A nanosheet of CuI was studied in PET-OMat-S (machine-learned potential) (remark: without LO-TO splitting), where its highest Γ-point phonon frequency equals 163 1/cm. W2MoReS8 in Imm2 was studied in GFN1-xTB (tight binding) (remark: doubtful: it relaxed to a cell whose proportions differ from the given one's by over 8%; without LO-TO splitting), where its highest Γ-point phonon frequency equals 439 1/cm. Within DFT-PBEsol, InWO3 in Pm-3m (+1.5% uniaxial strain along [001]) (remark: without LO-TO splitting) is found to have a highest Γ-point phonon frequency of 494 1/cm. monoclinic TiTaHf2Si4 in Pm, monoclinic was studied in SevenNet-0 (machine-learned potential) (remark: without LO-TO splitting), where its highest Γ-point phonon frequency equals 382 1/cm. Within vdW-DF-C09, a nanosheet of MgI2 (remark: without LO-TO splitting) is found to have a highest Γ-point phonon frequency of 344 1/cm. LaRu3GeSi in P63/mmc was studied in SevenNet-l3i5 (machine-learned potential) (remark: without LO-TO splitting), where its highest Γ-point phonon frequency equals 404 1/cm. Within DFT-PBE, orthorhombic TiSiO4 in Cmmm, orthorhombic (remark: without LO-TO splitting) is found to have a highest Γ-point phonon frequency of 829 1/cm. Experiment gives AlN (F-43m) a highest zone-centre phonon of 646 cm⁻¹ (film, infrared spectroscopic ellipsometry). Within DFT-PBEsol, AlN in F-43m (on the lattice of GaN) (remark: without LO-TO splitting) is found to have a highest Γ-point phonon frequency of 578 1/cm. trigonal Sn3N4 in P31c, trigonal was studied in DFT-PBEsol (remark: without LO-TO splitting), where its highest Γ-point phonon frequency equals 753 1/cm. Within DFT (LDA), rocksalt YSb in Fm-3m, cubic (remark: without LO-TO splitting) is found to have a highest Γ-point phonon frequency of 174 1/cm. monoclinic HfSi5N8 in Pm, monoclinic was studied in GFN1-xTB (tight binding) (remark: without LO-TO splitting), where its highest Γ-point phonon frequency equals 964 1/cm. Li2CdGeSe4 in I-42m was studied in SevenNet-l3i5+D3(BJ) (machine-learned potential) (remark: without LO-TO splitting), where its highest Γ-point phonon frequency equals 371 1/cm. hcp Al was studied in SevenNet-0 (machine-learned potential) (remark: without LO-TO splitting), where its highest Γ-point phonon frequency equals 230 1/cm. aphthitalite (NaK3S2O8) (external pressure of 5 GPa) was studied in DFT-PBEsol (remark: without LO-TO splitting), where its highest Γ-point phonon frequency equals 1188 1/cm. Within DFT-r2SCAN, hexagonal SrKCO3F in P-6m2, hexagonal (+1.5% [0001] uniaxial strain) (remark: without LO-TO splitting) is found to have a highest Γ-point phonon frequency of 1441 1/cm. Within PET-OMat-S (machine-learned potential), hcp Ti (remark: without LO-TO splitting) is found to have a highest Γ-point phonon frequency of 241 1/cm. rhombohedral AlIn3O6 in R3, rhombohedral (ε_biax = -3.6% in the (0001) plane, all other strains zero) was studied in DFT-PBEsol (remark: without LO-TO splitting), where its highest Γ-point phonon frequency equals 708 1/cm. rhombohedral Ge3Si in R3m, rhombohedral was studied in SevenNet-0 (machine-learned potential) (remark: without LO-TO splitting), where its highest Γ-point phonon frequency equals 317 1/cm. orthorhombic VSnGe2 in Pmm2, orthorhombic was studied in MACE-MPA-0 (machine-learned potential) (remark: without LO-TO splitting), where its highest Γ-point phonon frequency equals 276 1/cm. rhombohedral CoHfGe2Si2 in R3m, rhombohedral was studied in MACE-MPA-0 (machine-learned potential) (remark: without LO-TO splitting), where its highest Γ-point phonon frequency equals 378 1/cm. hexagonal Bi2AuAgBa2 in P-6m2, hexagonal (-2% [0001] uniaxial strain) was studied in DFT (LDA) (remark: without LO-TO splitting), where its highest Γ-point phonon frequency equals 137 1/cm. Within DFT-PBE, HfNiGe in F-43m (+2% biaxial strain in the (001) plane, other dimensions held) (remark: without LO-TO splitting) is found to have a highest Γ-point phonon frequency of 224 1/cm. Ni2HgSi in P4/mmm was studied in DFT-PBE (remark: without LO-TO splitting), where its highest Γ-point phonon frequency equals 311 1/cm. Measurements on TiBaO3 (Amm2) find a highest zone-centre phonon of 532 cm⁻¹ (Raman scattering). orthorhombic perovskite TiBaO3 was studied in DFT-PBE (remark: without LO-TO splitting), where its highest Γ-point phonon frequency equals 551 1/cm. trigonal In4Te2SeS in P3m1, trigonal was studied in DFT (LDA) (remark: without LO-TO splitting), where its highest Γ-point phonon frequency equals 234 1/cm. orthorhombic SnSi3O8 in Immm, orthorhombic was studied in rigid-ion Morse (force field) (remark: without LO-TO splitting), where its highest Γ-point phonon frequency equals 1051 1/cm. tetragonal ZrBaO2Se in P4/mmm, tetragonal (external pressure of 2.5 GPa) was studied in PET-MAD-S 1.6 (machine-learned potential) (remark: without LO-TO splitting), where its highest Γ-point phonon frequency equals 358 1/cm. orthorhombic Ni2PtFe in Cmmm, orthorhombic was studied in EAM (force field) (remark: without LO-TO splitting), where its highest Γ-point phonon frequency equals 292 1/cm. cubic GaAl2K in F-43m, cubic was studied in DFT-PBEsol (remark: without LO-TO splitting), where its highest Γ-point phonon frequency equals 232 1/cm. trigonal AlScLi2O4 in P-3m1, trigonal was studied in rigid-ion Morse (force field) (remark: without LO-TO splitting), where its highest Γ-point phonon frequency equals 1095 1/cm. Within rev-vdW-DF2, trigonal SbBN2 in P-3m1, trigonal (remark: without LO-TO splitting) is found to have a highest Γ-point phonon frequency of 734 1/cm. When unstrained MgO (rocksalt, Fm-3m) is measured, the highest zone-centre phonon is 396 cm⁻¹ (single crystal, 300 K, infrared spectroscopic ellipsometry). wurtzite MgO in P63mc, hexagonal ((10-10)-plane biaxial strain: +2%) was studied in PET-OMAD-S (machine-learned potential) (remark: without LO-TO splitting), where its highest Γ-point phonon frequency equals 512 1/cm.